DFT results

AuIr2S4 (Fd-3m) was studied in r2SCAN, where its volume equals 18.2 Å³ per atom. Ba₂MgSbAs (No. 36) was studied in r²SCAN+rVV10, where its volume equals 34.8 Å³ per atom. Within r2SCAN, Sc₅CN₄ (No. 87) is found to have a volume of 11.7 Å³ per atom. Within r2SCAN, CaAg₃Al₂ (No. 65) is found to have a volume of 19.5 Å³ per atom. Within r2SCAN, VPt₆In (No. 123) is found to have a volume of 15.5 Å³ per atom. Within r²SCAN+rVV10, K₃CdO (No. 8) is found to have a volume of 32.5 Å³ per atom. Within r2SCAN, YMgPd₅Si₂ (No. 123) is found to have a volume of 16.6 Å³ per atom. Ca2CuGa6 (P-3m1) was studied in r2SCAN, where its volume equals 18.8 Å³ per atom. NaMgUBr₆ (No. 163) was studied in r²SCAN+U, where its volume equals 32.1 Å³ per atom. Within r²SCAN+rVV10, C₁₈H₁₁BrCl₂N₂O (No. 2) is found to have a volume of 11.4 Å³ per atom. Within r2SCAN, MgMoPd₆ (No. 123) is found to have a volume of 15.0 Å³ per atom. Within r2SCAN, YbHg₃ (No. 194) is found to have a volume of 23.9 Å³ per atom. Ba2CuMoO6 (I4/mmm) was studied in r2SCAN, where its volume equals 13.3 Å³ per atom. Cu₆MgOF₁₁ (No. 1) was studied in r²SCAN+U, where its volume equals 11.5 Å³ per atom. MoTe₂O₇ (No. 14) was studied in r2SCAN, where its volume equals 15.0 Å³ per atom. In the lab, MoTe2O7 (P21/c) shows a volume of 14.65 Å³/atom (diffraction). Nb5Mo5Si6 (Cm) was studied in r2SCAN, where its volume equals 15.1 Å³ per atom. BaPdSn₆ (No. 123) was studied in r2SCAN, where its volume equals 29.1 Å³ per atom. Within r2SCAN, Cu₂NiInS₄ (No. 121) is found to have a volume of 19.0 Å³ per atom. TiPd₂In₂ (No. 59) was studied in r2SCAN, where its volume equals 19.1 Å³ per atom. CaLa2Zn (P4mm) was studied in r2SCAN, where its volume equals 32.4 Å³ per atom. Within r2SCAN, Sr₄AgGa₃ (No. 25) is found to have a volume of 31.4 Å³ per atom. Within r2SCAN, Ta₆VW (No. 139) is found to have a volume of 17.3 Å³ per atom. Within r²SCAN+rVV10, Sr₃ScP₃ (No. 62) is found to have a volume of 27.6 Å³ per atom. CaIr (No. 194) was studied in r2SCAN, where its volume equals 24.2 Å³ per atom.